DFT results

Calculations on Sc₂InGa₂N₅ (C2/m) with HISS yield an effective mass of electrons of 0.55 mₑ.
Calculations on Rb2ZrCl4Br2 (I4/m) with HSE yield a unit cell dimension a of 7.447 Å, a lattice parameter c of 10.87 Å, a ρ of 3.106 g/cm3 and a mean NN distance of 2.726 Å.
With r²SCAN, we obtain for Al₆PAs₅ (P-4m2) a frequency of the lowest Γ-point optical mode (negative values denote imaginary frequencies) of 69.23 cm-1, a direction-averaged lattice contribution to the thermal conductivity at 300 K of 56.78 W/(m·K), a κ_lat ⊥ c at 300 K of 65.09 W/(m·K) and an average lattice thermal conductivity of the isotopically pure crystal at 300 K of 56.78 W/(m·K).
With HSE, we obtain for Zr₃C₂ (P-3m1) (ε_biax = +1.5% in the (11-20) plane, all other strains zero) a theoretical band-gap energy of 0.00 eV.
Calculations on L12 ZrAl3 (Pm-3m) with RPA@r2SCAN yield a heat of formation of -0.49 eV per atom. As measured, ZrAl3 (I4/mmm) has a formation enthalpy of -196 kJ/mol (Knudsen effusion).
Calculations on Ca₂Rh₃Cu₂B₄ (Fmmm) with GGA-PBEsol yield a mean atomic volume of 13.0 Å³/atom.
Calculations on Sn₃AsO₄F₃ (R3) with GGA-PBEsol yield a compression modulus of 12 GPa.
Calculations on ZnAl₄P₄S (R3m) with MACE-MPA-0 (machine-learned potential) yield a mean atomic volume of 20.7 Å³/atom.
With PET-MAD-S 1.6 (machine-learned potential), we obtain for β-NbNO a mean atomic volume of 10.8 Å³/atom. When it is measured, the volume is 10.65 Å³/atom (diffraction).
Calculations on NaSnAs (P3m1) with HSE (remark: without LO-TO splitting) yield a highest-frequency Γ mode without LO–TO splitting of 225 cm-1.
Calculations on CuAl (P2/m) with HSE yield a theoretical band-gap energy of 0.00 eV. Measurements on CuAl (body-centered orthorhombic) find a band gap of 0 eV (metallic, no gap).
With r2SCAN+rVV10, we obtain for Ti₂MnFePt₄ (Cmmm) a heat of formation of -0.82 eV per atom.
With r²SCAN, we obtain for SrSnN₂ (I-42d) a theoretical Eg (direct) of 1.592 eV.
Calculations on PtNi7 (Fm-3m) with HSE (remark: doubtful; without LO-TO splitting) yield a highest-frequency Γ mode without LO–TO splitting of 293 cm-1.
With r²SCAN, we obtain for Mg4HfGeO8 (F-43m) an effective mass of electrons of 0.37 mₑ.
With r²SCAN, we obtain for Cs₂Ag₂SiC₃ (Pmm2) (remark: doubtful) a mh* (harmonic average over directions) of 1.357 mₑ.
Calculations on Sc₂GaC (R3m) with HSE yield a near-Fermi-level density of states (DOS, window half-width ≈ 0.2 eV) of 0.294 states/eV per atom and an average band velocity magnitude at EF of 4.884 10⁵ m/s.
With PET-OMAD-S (machine-learned potential), we obtain for LiCu₂VSe₄ (P-42m) a Hill-averaged shear modulus GH of 9.76 GPa, a Hill-averaged Young's modulus of 25.60 GPa, a single-crystal elastic constant C11 of 65.95 GPa, a single-crystal elastic constant C12 of 13.26 GPa, a single-crystal elastic constant C13 of 6.53 GPa and a single-crystal elastic constant C33 of 33.17 GPa.
With HSE, we obtain for ordered Sc₀.₇₅Al₀.₂₅N (Pm-3m) (under uniaxial strain of -2.25% in the [001] direction) a theoretical band-gap energy of 1.34 eV.
Calculations on InSbSe₂ (P4/mmm) with GGA-PBEsol yield a frequency of the lowest Γ-point optical mode (negative values denote imaginary frequencies) of 50.48 cm-1.
Calculations on Ba3Se2Te (P-3m1) with HSE yield a theoretical Eg (direct) of 2.686 eV.
With DD-RSH-CAM, we obtain for CsKRb2Te2 (P-3m1) a theoretical Eg (direct) of 2.988 eV.
With M08-HX, we obtain for pyrite-type MgSe₂ a theoretical band-gap energy of 4.95 eV.
Calculations on Mn2FeGe (F-43m) with r2SCAN+rVV10 yield a heat of formation of 0.00 eV per atom.
With PET-OMat-S (machine-learned potential), we obtain for AlInGa2N2As2 (Pm) a longitudinal wave velocity of the polycrystalline aggregate of 5.410 km/s, a polycrystalline shear wave velocity of 3.029 km/s and a Debye temperature (elastic) of 383.8 K.
With HISS, we obtain for Rh₂CuAl (P4mm) a mean atomic volume of 12.9 Å³/atom.
With r²SCAN, we obtain for Ba₂Zn₂AsSbF₂ (P4mm) (under uniaxial strain of -1.5% in the [100] direction) a strain-induced change in total energy of 1.434 meV per atom and a uniaxial stress (tension positive) of -1.359 GPa.
Calculations on Mg3Cd3Se5Te (P3m1) (-2.4% uniaxial strain along [0001], other dimensions held) with HSE yield a frequency of the lowest Γ-point optical mode (negative values denote imaginary frequencies) of 22.32 cm-1.
Calculations on Pd₂Ge (P4/nmm) with MS0 yield a heat of formation of -0.58 eV per atom.
Calculations on HfAuIn (P4/nmm) with r²SCAN yield a near-Fermi-level density of states (DOS, window half-width ≈ 0.2 eV) of 0.331 states/eV per atom and a relative energy E_rel (reference: F-43m structure) of 154.3 meV per atom.
With PET-OMat-S (machine-learned potential), we obtain for Ca₂IrCuN₂ (Pmmm) (remark: without LO-TO splitting) a highest-frequency Γ mode without LO–TO splitting of 927 cm-1.
With GGA-PBEsol, we obtain for InGa₃Al₂Sb₆ (C222) (remark: without LO-TO splitting) a highest-frequency Γ mode without LO–TO splitting of 307 cm-1.